DFT results

At the SevenNet-l3i5 (machine-learned potential) level, SrCu2Zn (R-3m) (remark: without LO-TO splitting) shows a maximum zone-center phonon frequency (no LO-TO splitting) of 201 cm-1.

At the TM level, Hf$_2$GaAl$_3$ (R$\bar{3}$m, No. 166) shows an enthalpy of formation of -0.50 eV atom⁻¹.

At the WC level, Tl$_3$TeBr (C2/m, No. 12) ((100) plane strained biaxially by +3%) shows a calculated minimum direct band gap of 0.452 eV.

At the PBEsol level, BaScPt$_2$Zn (I$\bar{4}$m2, No. 119) shows a density of electronic states g(E) within roughly 0.2 eV on either side of the Fermi level of 0.590 states/eV per atom, a shear modulus (VRH average) of 26.04 GPa, an isotropic Young's modulus in the Voigt–Reuss–Hill (VRH) scheme of 70.98 GPa, a stiffness matrix element C11 of 111.4 GPa, a stiffness matrix element C12 of 64.84 GPa and a stiffness matrix element C13 of 75.18 GPa.

At the optB86b-vdW level, IrPt$_7$ (Fm$\bar{3}$m, No. 225) shows an enthalpy of formation of 0.04 eV atom⁻¹.

At the PBEsol level, CaWO$_4$ (P2/c, No. 13) shows a lowest zone-center optical phonon frequency (negative if imaginary) of 78.54 cm-1.

At the LDA level, Pt$_2$NiZn (Cmmm, No. 65) shows an enthalpy of formation of -0.33 eV atom⁻¹.

According to PBEsol, MgIn$_2$TiO$_6$ (R3, No. 146) (remark: without LO-TO splitting) has a maximum zone-center phonon frequency (no LO-TO splitting) of 661 cm-1.

At the PBEsol level, In$_4$Al$_3$N$_7$ (R3m, No. 160) (remark: without LO-TO splitting) shows a maximum zone-center phonon frequency (no LO-TO splitting) of 801 cm-1.

At the PBEsol+D3(BJ) level, AgCdI3 (C2/m) shows an enthalpy of formation of -0.85 eV atom⁻¹.

According to PBEsol, InSc$_2$Hf (P4/mmm, No. 123) has a Debye temperature from elastic constants of 301.2 K.

At the MACE-MPA-0 (machine-learned potential) level, VRuIrGa (F$\bar{4}$3m, No. 216) (P = 1.5 GPa) (remark: without LO-TO splitting) shows a maximum zone-center phonon frequency (no LO-TO splitting) of 227 cm-1.

At the WC level, TiCuAl (P4/nmm, No. 129) (lattice parameters set to VCuAl values) shows a density of electronic states g(E) within roughly 0.2 eV on either side of the Fermi level of 0.820 states/eV per atom.

At the PBEsol level, Hg$_6$S$_2$Te$_3$Se (Cm, No. 8) (remark: doubtful) shows a cell volume per atom of 30.4 A^3/atom.

According to r²SCAN, SrMgGa2Al (I-4m2) has a mass per unit volume of 4.170 g cm⁻³, a mean nearest-neighbour (NN) spacing of 2.777 Å, a lattice parameter a of 4.397 Å, a c-axis lattice parameter of 11.47 Å and an average nearest-neighbor distance at the 5-coordinate Ga site of 2.682 Å.

At the PBEsol level, Ni3Sn-type LaAl$_3$ (P6$_3$/mmc, No. 194) shows an enthalpy of formation of -0.44 eV atom⁻¹. As measured, LaAl3 (P63/mmc) has a formation enthalpy of -176 kJ/mol (powder, direct calorimetry).

At the PBEsol level, MgCd$_4$Se$_2$Te$_3$ (R3m, No. 160) (P = 6 GPa) (remark: without LO-TO splitting) shows a maximum zone-center phonon frequency (no LO-TO splitting) of 315 cm-1.

According to r2SCAN+D3(BJ), ZrV2Nb3 (Imm2) (remark: doubtful: it includes the strain energy of another functional's geometry) has a mixing energy relative to VNb and ZrNb in the Fd$\bar{3}$m structure of 32.55 meV per atom.

At the r²SCAN level, orthorhombic Ba$_2$In$_2$O$_5$ (biaxially strained by +2% in the (001) plane, cell otherwise fixed) shows a lowest zone-center optical phonon frequency (negative if imaginary) of 76.65 cm-1.

At the vdW-DF3-opt2 level, MgAg2SnS4 (I-4) shows a cell volume per atom of 23.7 A^3/atom.

According to LDA, Al$_6$C$_3$Te$_2$S (C2, No. 5) has a density of electronic states g(E) within roughly 0.4 eV on either side of the Fermi level of 0.213 states/eV per atom.

According to PET-MAD-S 1.6 (machine-learned potential), SrS$_2$ (C2/c, No. 15) has an isotropic average of the lattice thermal conductivity tensor at 300 K of 3.523 W/mK and a κ$_l$,avg (300 K, no isotope scattering) of 3.540 W/mK.

According to r2SCAN+D3(BJ)-ATM, NiAs-type MgTe (P63/mmc) (+0.5% biaxial strain in the (0001) plane) has a cell volume per atom of 26.1 A^3/atom. As measured, unstrained MgTe (P63mc) has a volume of 33.00 Å³/atom (diffraction).

According to HSE06, LiHIBr (Cm, No. 8) has a calculated E$_g$ of 4.49 eV.

At the optB88-vdW level, NbAuAl2 (P4/mmm) shows a stiffness matrix element C13 of 100.8 GPa, a stiffness matrix element C33 of 203.2 GPa, a stiffness matrix element C44 of 62.39 GPa, a ν$_{VRH}$ of 0.310, a speed of sound (longitudinal, polycrystalline) of 5.061 km s⁻¹ and a polycrystalline shear wave velocity of 2.655 km s⁻¹.

At the PBEsol level, ScTiS (P4/nmm, No. 129) (remark: without LO-TO splitting) shows a maximum zone-center phonon frequency (no LO-TO splitting) of 350 cm-1.

At the MACE-MPA-0 (machine-learned potential) level, LaY$_2$LuO$_6$ (P3m1, No. 156) ((0001) plane strained biaxially by -0.5%) shows a strain energy per atom of 0.540 meV per atom and a mean in-plane stress σ$_∥$ (positive = tensile) of -1.231 GPa.

At the HSE06 level, SrZn$_2$Y (Fm$\bar{3}$m, No. 225) shows an enthalpy of formation of -0.18 eV atom⁻¹.

According to PBEsol+SOC, Fe$_2$Al$_3$ (P$\bar{3}$m1, No. 164) (remark: not the ground state) has a net spin moment of 0.71 μB/atom.

According to r2SCAN+D3(BJ), AlGa3N4 (P-43m) (remark: doubtful: it includes the strain energy of another functional's geometry) has a mixing energy relative to AlN and GaN in the F$\bar{4}$3m structure of 0.361 meV per atom.

At the PBEsol level, Hf$_5$Pd$_3$ (P4/mmm, No. 123) (lattice parameters set to Hf$_5$Ni$_3$ values) (remark: without LO-TO splitting) shows a maximum zone-center phonon frequency (no LO-TO splitting) of 191 cm-1.

According to mBEEF, Hf$_3$TaSe$_6$Te$_2$ (P2/m, No. 10) has a density of electronic states g(E) within roughly 0.4 eV on either side of the Fermi level of 0.288 states/eV per atom.